Simulation summary

Q: What does vdW-DF-cx give for PbSnSeTe (P4/mmm)?
A: The formation energy from the elements is -0.4 eV per atom.

Task: estimate the GGA-PBEsol result for Hf2CTa (Imm2).
Answer: formation energy from the elements -0.1 eV per atom

Q: What does r²SCAN give for Ga4In2As5Sb (P3m1)?
A: The formation energy from the elements is -0.3 eV per atom.

Task: estimate the MACE-MPA-0 (machine-learned potential) result for L12 Pt3Sc (Pm-3m).
Answer: formation energy from the elements -1.1 eV per atom
Experiment gives it a formation enthalpy of -380 kJ/mol.